optB86b-vdW gives zinc-blende CdTe (F-43m) (remark: without LO-TO splitting) a highest optical phonon frequency at Γ of 137 1/cm. Measurements on it find a highest zone-centre phonon of 141 cm⁻¹ (Raman scattering).

HSEsol gives rock-salt AgBr (#225) (remark: without LO-TO splitting) a highest optical phonon frequency at Γ of 82 1/cm. When it is measured, the highest zone-centre phonon is 79 cm⁻¹ (290 K, far-infrared reflection).

rVV10 predicts that RbFeMo2O8 (#164) (remark: without LO-TO splitting) has a highest optical phonon frequency at Γ of 914 1/cm.

revTPSS predicts that zinc-blende ZnTe (remark: without LO-TO splitting) has a highest optical phonon frequency at Γ of 173 1/cm. Experiment gives it a highest zone-centre phonon of 177 cm⁻¹ (zinc blende, single crystal, 300 K, off-resonance Raman).

optB88-vdW predicts that cubic BaF2 (#225) (remark: without LO-TO splitting) has a highest optical phonon frequency at Γ of 245 1/cm. Measurements on it find a highest zone-centre phonon of 240.9 cm⁻¹ (fluorite, single crystal, 300 K, Raman spectroscopy).

vdW-DF2 gives spinel ZnCr2S4 (Fd-3m) (remark: without LO-TO splitting) a highest optical phonon frequency at Γ of 353 1/cm.

HSE06 gives Ta3N5 (#63) (remark: without LO-TO splitting) a highest optical phonon frequency at Γ of 911 1/cm. In the lab, Ta3N5 (orthorhombic Ta3N5, Cmcm) shows a highest zone-centre phonon of 910 cm⁻¹ (film, 300 K, Raman spectroscopy).

rVV10 predicts that PtSe2 (P-3m1) (remark: without LO-TO splitting) has a highest optical phonon frequency at Γ of 205 1/cm.